Calculated properties

HSE12s run on scheelite-type ScVO4 (I41/a) finished: calculated widest gap near the Fermi level = 4.272 eV, calculated gap between filled and empty levels = 4.272 eV; vs measured: ScVO4 (I41/amd): optical gap = 3.49 eV (77 K, lowest band of the luminescence excitation spectrum)
PET-OMAD-S (machine-learned potential) run on Cd4ZnTe5 (Cm), neutral vacant Te site (site 1 of 5), 30-atom supercell, elemental reference states finished: formation energy = 2.53 eV
r²SCAN+D3(BJ)-ATM run on Li3Ta3O8N (P1), middle one of the dopant pairs (remark: doubtful: the reference from which the result counts may be unsound) finished: interaction energy of the pair (negative for attraction) = -0.952 eV
r²SCAN run on CsC2O2 (C2/m), B substitutional on C, site fraction 1/16 finished: substitution energy = -0.49 eV